Simulation summary

Q: What does SevenNet-l3i5 (machine-learned potential) give for NiAgAl$_3$ (space group P3m1)?
A: The mean atomic volume is 15.8 Å3/atom.

Q: What does PBEsol give for Al$_2$O$_3$ (aluminum(III) oxide) (space group P3$_1$21)?
A: The mean atomic volume is 12.2 Å3/atom.
In experiments on Al2O3 (R-3c), the volume is 8.50 Å³/atom (diffraction).

Task: estimate the LDA result for B$_2$NAs (space group P3m1).
Answer: mean atomic volume 9.4 Å3/atom

Task: estimate the PBE result for Sr$_2$HfSnO$_6$ (space group P4/m).
Answer: mean atomic volume 13.9 Å3/atom

Q: What does MACE-MPA-0 (machine-learned potential) give for BaPbTi$_2$O$_6$ (space group Pmm2) (ε$_{biax}$ = +1.5% in the (100) plane)?
A: The mean atomic volume is 14.3 Å3/atom.

Task: estimate the LDA result for CuAlBr$_4$ (cuprous aluminum tetrabromide) (space group C2/m).
Answer: mean atomic volume 23.2 Å3/atom
In experiments on CuAlBr4 (P-42c), the volume is 29.04 Å³/atom (293 K, diffraction).

Q: What does PBE+D3(BJ) give for HgClI (space group P-4m2)?
A: The mean atomic volume is 33.9 Å3/atom.

Task: estimate the Vashishta (force field) result for 15R-carborundum (space group R3m).
Answer: mean atomic volume 10.3 Å3/atom
In experiments on SiC (P3m1), the volume is 10.34 Å³/atom (diffraction).

Task: estimate the r2SCAN result for AlTaO$_4$ (aluminum orthotantalate) (space group I$\bar{4}$m2).
Answer: mean atomic volume 11.4 Å3/atom
Measurements on AlTaO4 (C2/m) find a volume of 11.73 Å³/atom (diffraction).

Task: estimate the SevenNet-l3i5 (machine-learned potential) result for PtPd2NiSi4 (space group Pm) (-0.75% biaxial strain in the (001) plane).
Answer: mean atomic volume 14.4 Å3/atom

Task: estimate the PET-OMat-S (machine-learned potential) result for ZrPdSi$_2$ (space group Pmn2$_1$).
Answer: mean atomic volume 15.9 Å3/atom

Q: What does PBE give for Hf$_5$CAs$_4$ (space group R$\bar{3}$m)?
A: The mean atomic volume is 18.3 Å3/atom.

Q: What does PBEsol give for HfTaO$_4$ (space group P$\bar{4}$m2)?
A: The mean atomic volume is 10.5 Å3/atom.

Q: What does revPBE give for LiMnPO$_4$ (lithium manganese(II) phosphate) (space group P$\bar{4}$2$_1$m) (remark: not the ground state)?
A: The mean atomic volume is 13.5 Å3/atom.
Experiment gives LiMnPO4 (Pnma) a volume of 10.81 Å³/atom (diffraction).

Q: What does rigid-ion Morse (force field) give for TiSi$_2$O$_6$ (space group C222) (ε$_{biax}$ = +2% in the (001) plane)?
A: The mean atomic volume is 15.7 Å3/atom.

Task: estimate the LDA result for WMo3N4 (space group P-3m1).
Answer: mean atomic volume 9.7 Å3/atom

Q: What does MACE-MPA-0 (machine-learned potential) give for LiCuO (space group Cmme)?
A: The mean atomic volume is 13.0 Å3/atom.
In experiments on LiCuO (I4/mmm), the volume is 11.50 Å³/atom (diffraction).

Task: estimate the r2SCAN+D3(BJ) result for WMo$_3$S$_8$ (space group Pmm2) (ε$_{biax}$ = +1% in the (010) plane).
Answer: mean atomic volume 18.2 Å3/atom

Task: estimate the PET-OMat-S (machine-learned potential) result for ZrNbHf$_2$Si$_4$ (space group Pmmm).
Answer: mean atomic volume 17.4 Å3/atom

Q: What does PET-OMat-S (machine-learned potential) give for Si$_2$GeO$_6$ (space group C222) (ε$_{biax}$ = -0.8% in the (001) plane)?
A: The mean atomic volume is 14.8 Å3/atom.

Q: What does PBE+D3(BJ) give for TiSeS (space group P3m1)?
A: The mean atomic volume is 19.8 Å3/atom.

Task: estimate the LDA result for LiAgS (space group F$\bar{4}$3m).
Answer: mean atomic volume 16.4 Å3/atom

Q: What does LDA give for NbW2MoSe8 (space group Imm2) (at 4.5 GPa)?
A: The mean atomic volume is 18.6 Å3/atom.

Q: What does PET-OMat-S (machine-learned potential) give for MgPb (space group Pmma)?
A: The mean atomic volume is 26.5 Å3/atom.